Ag4Al3 (No. 146); EAM (force field); elastic stiffness coefficient c44: 26.68 GPa; Voigt-Reuss-Hill Poisson ratio ν_VRH: 0.372; v_L (polycrystal): 4.511 km/s; transverse wave speed c_T in a polycrystalline solid: 2.036 km/s; Debye temperature derived from elastic moduli: 267.3 K
GaScO3 (No. 161); DFT (PBEsol); elastic stiffness coefficient c44: 74.60 GPa; Voigt-Reuss-Hill Poisson ratio ν_VRH: 0.318; v_L (polycrystal): 7.552 km/s; transverse wave speed c_T in a polycrystalline solid: 3.901 km/s; Debye temperature derived from elastic moduli: 591.5 K
Sc2ZrIn (No. 119); MACE-MPA-0 (machine-learned potential); elastic stiffness coefficient c44: 56.35 GPa; Voigt-Reuss-Hill Poisson ratio ν_VRH: 0.258; v_L (polycrystal): 4.800 km/s; transverse wave speed c_T in a polycrystalline solid: 2.741 km/s; Debye temperature derived from elastic moduli: 319.7 K
YAgTe2 (No. 113); BEEF-vdW; elastic stiffness coefficient c44: 23.55 GPa; Voigt-Reuss-Hill Poisson ratio ν_VRH: 0.287; v_L (polycrystal): 3.269 km/s; transverse wave speed c_T in a polycrystalline solid: 1.788 km/s; Debye temperature derived from elastic moduli: 189.8 K
Ga2Al5N7 (No. 160); MACE-MPA-0+D3(BJ) (machine-learned potential); elastic stiffness coefficient c44: 97.76 GPa; Voigt-Reuss-Hill Poisson ratio ν_VRH: 0.260; calculated Vickers hardness (empirical relation): 16.97 GPa
SrLa4Te5 (I4/mmm); MACE-MPA-0 (machine-learned potential); elastic stiffness coefficient c44: 11.14 GPa; Voigt-Reuss-Hill Poisson ratio ν_VRH: 0.296
Cd5ZnS2Se4 (No. 157); Stillinger-Weber (force field); elastic stiffness coefficient c44: 31.36 GPa; Voigt-Reuss-Hill Poisson ratio ν_VRH: 0.254; v_L (polycrystal): 4.373 km/s; transverse wave speed c_T in a polycrystalline solid: 2.512 km/s; Debye temperature derived from elastic moduli: 280.9 K
ScIrBi (No. 216); DFT (PBEsol); elastic stiffness coefficient c44: 39.04 GPa; Voigt-Reuss-Hill Poisson ratio ν_VRH: 0.340; v_L (polycrystal): 3.974 km/s; transverse wave speed c_T in a polycrystalline solid: 1.958 km/s; Debye temperature derived from elastic moduli: 233.9 K
MnCuGa (P63/mmc); SevenNet-0 (machine-learned potential); elastic stiffness coefficient c44: 27.96 GPa; Voigt-Reuss-Hill Poisson ratio ν_VRH: 0.302; v_L (polycrystal): 4.176 km/s; transverse wave speed c_T in a polycrystalline solid: 2.223 km/s; Debye temperature derived from elastic moduli: 311.4 K
Ta2PtAl3 (No. 194); EAM (force field) (remark: doubtful: it relaxed to a cell whose proportions differ from the given one's by over 8%); elastic stiffness coefficient c44: 21.65 GPa; Voigt-Reuss-Hill Poisson ratio ν_VRH: 0.403; v_L (polycrystal): 4.041 km/s; transverse wave speed c_T in a polycrystalline solid: 1.626 km/s; Debye temperature derived from elastic moduli: 213.9 K
WC-type NbN; SevenNet-0 (machine-learned potential); elastic stiffness coefficient c44: 144.2 GPa; Voigt-Reuss-Hill Poisson ratio ν_VRH: 0.292; v_L (polycrystal): 8.055 km/s; transverse wave speed c_T in a polycrystalline solid: 4.363 km/s; Debye temperature derived from elastic moduli: 650.0 K [observed: NbN (hexagonal epsilon-NbN, P63/mmc): Poisson's ratio = 0.272 (ceramic, 300 K, ultrasonic interferometry), longitudinal speed of sound = 8.77 km/s (ceramic, 300 K, ultrasonic interferometry), transverse speed of sound = 4.91 km/s (ceramic, 300 K, ultrasonic interferometry); NbN (phase not stated): Debye temperature = 309 K]
Na2SrCoO4 (No. 82); DFT (PBEsol); elastic stiffness coefficient c44: 20.66 GPa; largest local spin magnetic moment μ_spin: 1.891 μB; Voigt-Reuss-Hill Poisson ratio ν_VRH: 0.298; v_L (polycrystal): 5.444 km/s; transverse wave speed c_T in a polycrystalline solid: 2.919 km/s; Debye temperature derived from elastic moduli: 411.9 K